Simulation summary

SiCO4 in #65; SevenNet-l3i5+D3(BJ) (machine-learned potential) (remark: doubtful: it relaxed to a cell whose proportions differ from the given one's by over 8%); volume: 7.6 Å³ per atom
Al5In3P2As2Sb4 in Cm, +1.6% biaxial strain in the (010) plane; PET-OMAD-S (machine-learned potential); volume: 27.5 Å³ per atom
Mn6SnGeC2 in P4/mmm; DFT (PBE); volume: 11.4 Å³ per atom
LiICl2 in #166; DFT-LDA; volume: 28.8 Å³ per atom
Ti3Co3PbSi2 in #189; MACE-MPA-0 (machine-learned potential) (remark: without LO-TO splitting); highest zone-center phonon: 398 cm⁻¹
Ge2CO2 in #119, (001) in-plane biaxial strain of -1%; PBE+D3(BJ); static dielectric constant: 8.8
Gd2MnAlO6 in #148, at a pressure of 4 GPa; DFT (PBE); change in volume: -2.156 %
CoPdNi2Si8 in #8, biaxially strained by +1.6% in the (001) plane, cell otherwise fixed; rev-vdW-DF2; density of states within about 0.4 eV of the Fermi level: 0.236 states/eV per atom
Sc2GaAlO6 in P-6m2, at 4 GPa; DFT-LDA; hole mass (harmonic mean over directions): 1.090 m_e
ordered BiGa0.5Al0.5O3 in #187; DFT (PBE); computed smallest direct gap: 1.719 eV
Pb3STe2 in I4/mmm, +1.6% biaxial strain in the (001) plane; DFT (r2SCAN); electron effective mass: 0.21 electron masses
Ti2CN in R-3m; DFT (PBE); volume: 9.9 Å³ per atom
cubic BaZrO3 in #221, -2.4% strain along [110], no Poisson relaxation; DFT (r2SCAN); electron effective mass: 0.49 electron masses
Ga2AlC2 in #139; MACE-MPA-0 (machine-learned potential) (remark: doubtful: it relaxed to a cell whose proportions differ from the given one's by over 8%); volume: 12.8 Å³ per atom
GaSbSe3, two-dimensional structure; AM05; density of states within about 0.2 eV of the Fermi level: 0.295 states/eV per atom
wurtzite GaN, (0001) in-plane biaxial strain of +1%; GFN1-xTB (tight binding); energy relative to the unstrained cell: 1.736 meV/atom; mean in-plane stress, positive in tension: 2.107 GPa
Os4AlGaO8 in F-43m; DFT (r2SCAN); magnetic moment: 0.15 μB per atom
CoPtSi2 in #123; PET-OMat-S (machine-learned potential) (remark: doubtful: it relaxed to a cell whose proportions differ from the given one's by over 8%; without LO-TO splitting); highest zone-center phonon: 402 cm⁻¹
Pb3SnO in #221, cell parameters taken from Ca3SnO; r2SCAN+rVV10 (remark: doubtful); density of states within about 0.2 eV of the Fermi level: 0.243 states/eV per atom
rocksalt PbTe, +1.2% [001] uniaxial strain; GFN1-xTB (tight binding); energy relative to the unstrained cell: 4.187 meV/atom; uniaxial stress, positive in tension: 3.604 GPa
HfZrTi2S8 in Cmm2, +2% biaxial strain in the (001) plane; DFT (PBE); computed smallest direct gap: 0.326 eV
Ta3S2 in #39, (100) in-plane biaxial strain of +1.5%; DFT (PBE); computed band gap: 0.00 eV
CuNbO3 in R-3c, -3% uniaxial strain along [11-20]; DFT (PBE); volume: 11.2 Å³ per atom; vs observed: unstrained CuNbO3 (C2/m): volume = 13.54 Å³/atom (diffraction)
Fe3Co2Pt in #65; DFT (PBEsol); density of states within about 0.2 eV of the Fermi level: 1.016 states/eV per atom; spin polarisation near the Fermi level: -72.02 %; largest spin moment on one atom: 2.834 μB